- BiIO$_{4}$ (Pca2$_{1}$, No. 29): vdW-DF-cx calculated E$_{g}$^dir 2.45 eV
- AlNTi$_{2}$ (P6$_{3}$/mmc, No. 194): revTPSS lattice parameter a 2.973 Å, unit-cell parameter c 13.595 Å [measured: a = 2.994 Å (hexagonal H phase)]
- pyrite-type NiS2 (Pa-3): revPBE+D3 (remark: D3 may have made this false; in its own antiferromagnetic order) net spin moment 0.00 μB per atom
- AgAuTe$_{4}$ (P2/c, No. 13): DFT (LDA) volume 25.9 Å3/atom [measured: volume = 27.81 Å³/atom (diffraction)]
- CsCl-type CsI (Pm-3m): DFT-PBEsol (remark: of the electrons alone, at long wavelengths) index of refraction (n) 1.87, linear birefringence 0.000 [measured: refractive index = 1.8 (at 589 nm)]
- hexagonal Na3Sb (P63/mmc), on the r2SCAN+rVV10 structure: QSGW calculated band gap 1.86 eV [measured: band gap = 1.1 eV (α)]
- Ba (Im-3m): BLYP sound velocity, longitudinal 2.07 km s⁻¹, transverse sound velocity 1.17 km s⁻¹, Debye temperature (Θ$_{D}$) 90.5 K [measured: longitudinal speed of sound = 2080 m/s, or 2.08 km/s (295 K), transverse speed of sound = 1160 m/s (W type (bcc)), Debye temperature = 110 K (low temperature)]
- L12 AuCu$_{3}$ (Pm$\bar{3}$m, No. 221): rev-vdW-DF2 formation energy from the elements -0.04 eV per atom [measured: formation enthalpy = -28.45 kJ/mol, or -0.07372 eV/atom (quoted from Orr)]
- rock-salt ScN (Fm-3m): HSE06+D3 volume 10.9 Å3/atom [measured: volume = 10.94 Å³/atom (diffraction)]
- C40 NbSi$_{2}$: MS2 lattice parameter a 4.788 Å, unit-cell parameter c 6.568 Å [measured: a = 4.79, c = 6.59 Å]
- gillespite (BaFeO$_{10}$Si$_{4}$): DFT-PBE (remark: in its own antiferromagnetic order) net spin moment 0.00 μB per atom
- cotunnite-type BaI$_{2}$: BEEF-vdW formation energy from the elements -1.88 eV per atom [measured: formation enthalpy = -602 kJ/mol (298 K)]